crystal, symmetry, system, theory, remark, highest optical phonon frequency at Γ [cm⁻¹], experiment
AsTeBr, P63mc, -, PET-OMat-S+D3(BJ) (machine-learned potential), without LO-TO splitting, 243, -
CdI3Na, No. 12, lattice parameters set to AgCdI3 values, HSE06+D3(BJ), without LO-TO splitting, 243, -
C2GaMo4Zn, No. 187, -, GGA-PBEsol, without LO-TO splitting, 648, -
S5SeSn3, No. 157, -0.75% isotropic strain within the (0001) plane, HSE06+D3(BJ), without LO-TO splitting, 352, -
AgCuTi, No. 107, -, SevenNet-l3i5 (machine-learned potential), without LO-TO splitting, 235, -
Ca4In, No. 87, -, PET-OMAD-S (machine-learned potential), without LO-TO splitting, 157, -
K2La2SSe3, No. 156, -, r²SCAN, without LO-TO splitting, 238, -
Cd4MgS4Se, No. 160, -, r²SCAN, without LO-TO splitting, 367, -
CrIr3, No. 221, "under uniaxial strain of +3% in the [111] direction, other dimensions fixed", r²SCAN, without LO-TO splitting, 196, -
Al4As5B, No. 160, -, GFN1-xTB (tight binding), without LO-TO splitting, 574, -
AlB4N5, I-4m2, -, r²SCAN, without LO-TO splitting, 1213, -
HIOSr, No. 186, -3% isotropic strain within the (0001) plane, LDA, without LO-TO splitting, 3523, -
Fe3TiZr2, No. 166, -, PET-OMat-S (machine-learned potential), without LO-TO splitting, 331, -
Br4Cs3Fr3H2, No. 12, -, PET-MAD-S 1.6 (machine-learned potential), without LO-TO splitting, 475, -
Hf3S6Se4Zr2, No. 156, -, PET-OMat-S+D3(BJ) (machine-learned potential), without LO-TO splitting, 341, -
O4Zn2Zr, No. 55, -, PET-MAD-S 1.6 (machine-learned potential), without LO-TO splitting, 693, -
HfAg, P21/m, -, MACE-MPA-0 (machine-learned potential), without LO-TO splitting, 173, -
Cu5Ge, No. 155, +2.4% isotropic strain within the (0001) plane, GGA-PBEsol, without LO-TO splitting, 249, -
brownmillerite Al2Ca2O5, -, -, r2SCAN+D4, without LO-TO splitting, 831, -
zircon-type LuVO4, I41/amd, +0.8% biaxial strain in the (001) plane, GGA-PBEsol, without LO-TO splitting, 897, unstrained LuVO4 (I41/amd): highest zone-centre phonon = 901 cm⁻¹ (Raman)
Cl4MoOTl, No. 5, -, r2SCAN+rVV10, without LO-TO splitting, 885, -
AlAsGa3P3, No. 160, -, GGA-PBEsol, without LO-TO splitting, 439, -
BaSrMg4, F-43m, -, PET-OMAD-S (machine-learned potential), without LO-TO splitting, 220, -
Ag2Te4TiZn, No. 82, -, LDA, without LO-TO splitting, 280, -
BaAu2GaGe, I-4m2, -, GGA-PBEsol, without LO-TO splitting, 174, -
CuGeNO, No. 59, -, r²SCAN, without LO-TO splitting, 927, -
HfS, I41md, -3% biaxial strain in the (001) plane, GGA-PBEsol, without LO-TO splitting, 370, -
PtV5, No. 65, -, MACE-MPA-0 (machine-learned potential), without LO-TO splitting, 260, -
AsIn4NP2, No. 160, at 6 gigapascals, GGA-PBEsol, without LO-TO splitting, 520, -
Ag2Ca, No. 74, +1.5% isotropic strain within the (010) plane, r²SCAN, without LO-TO splitting, 192, -
AuBa4Ga, No. 123, -, GGA-PBEsol, without LO-TO splitting, 113, -
ScAu2Sn, P4/mmm, -, HSE06, without LO-TO splitting, 215, -